1. In6GaSnP6 [P1], close pair: BEEF-vdW calculated max. energy gap near E_F 0.307 eV, calculated electronic gap between occupied and empty levels 0.307 eV
2. Al6NAsSb4 [C2], Te substituting for Sb (site 1 of 4), 6.25% Te: hybrid DFT (HSE06) calculated max. energy gap near E_F 0.294 eV, calculated electronic gap between occupied and empty levels 0.000 eV
3. TiPb3O5 [P21], Sb_Pb defect (site 2 of 3), 1 in 12: DFT (PBEsol) calculated max. energy gap near E_F 2.415 eV, calculated electronic gap between occupied and empty levels 0.000 eV
4. CsB3H8 [Cmcm], V_Cs^{0} defect, 72-atom cell: hybrid DFT (HSE06) calculated max. energy gap near E_F 5.132 eV, calculated electronic gap between occupied and empty levels 1.332 eV, net magnetic moment of the simulation cell (spin only) 1 μ_B, maximum atom-resolved spin moment 0.079 μ_B
5. CsScS2 [R-3m], neutral Sc interstitial, 28-atom cell: hybrid DFT (HSE06) (remark: doubtful: the moment doesn't fit the electron count, so bands are partly filled on this k-mesh) calculated max. energy gap near E_F 2.289 eV, calculated electronic gap between occupied and empty levels 0.000 eV, net magnetic moment of the simulation cell (spin only) 2.25 μ_B, maximum atom-resolved spin moment 0.584 μ_B
6. SrAsH [R3m], neutral O interstitial, 48-atom cell: DFT (PBEsol) calculated max. energy gap near E_F 0.538 eV, calculated electronic gap between occupied and empty levels 0.538 eV
7. ordered Sn0.125Ge0.875Te [Pm], V_Te^{0} defect (site 3 of 6), 32-atom cell: hybrid DFT (HSE06) calculated max. energy gap near E_F 0.487 eV, calculated electronic gap between occupied and empty levels 0.000 eV
8. Al4Ga3As2Sb5 [P1], V_Al^{0} defect (site 2 of 4), 28-atom cell: DFT (PBEsol) calculated max. energy gap near E_F 0.268 eV, calculated electronic gap between occupied and empty levels 0.000 eV
9. InSiTe3 [P-31m], Cu_In defect, 1 in 6: r2SCAN+rVV10 calculated max. energy gap near E_F 0.329 eV, calculated electronic gap between occupied and empty levels 0.000 eV
10. Hf2PtS3Se3, sheet: HISS+SOC calculated max. energy gap near E_F 1.893 eV, calculated electronic gap between occupied and empty levels 1.893 eV
11. ThCaRb2Se4 [P2/m], Th_i^{0} defect, 32-atom cell: hybrid DFT (HSE06) (remark: doubtful: the moment doesn't fit the electron count, so bands are partly filled on this k-mesh) calculated max. energy gap near E_F 2.225 eV, calculated electronic gap between occupied and empty levels 0.000 eV, net magnetic moment of the simulation cell (spin only) 1 μ_B, maximum atom-resolved spin moment 0.180 μ_B
12. rhombohedral double perovskite TaBiBa2O6, La_Ba defect, 1 in 8: Hartree-Fock (remark: doubtful) calculated max. energy gap near E_F 7.932 eV; vs measured: TaBiBa2O6 (R-3): band gap 3.2 eV (film, 40 nm, optical absorption)
13. orthorhombic SiS2 [Ibam]: DD-r2SCANH calculated max. energy gap near E_F 5.269 eV, calculated electronic gap between occupied and empty levels 5.269 eV
14. Bi6S11I [Cm], far pair: r2SCANh calculated max. energy gap near E_F 1.571 eV, calculated electronic gap between occupied and empty levels 1.571 eV
15. Sr3Bi2S4Te2 [R-3m], neutral S vacancy (next to 6 Sr), 33-atom cell: r2SCAN+D3(BJ)-ATM calculated max. energy gap near E_F 1.093 eV, calculated electronic gap between occupied and empty levels 0.000 eV
16. CuBS2 [I-42d]: N12 calculated max. energy gap near E_F 2.050 eV, calculated electronic gap between occupied and empty levels 2.050 eV; vs measured: band gap 3.61 eV (powder, UV-Vis diffuse reflectance)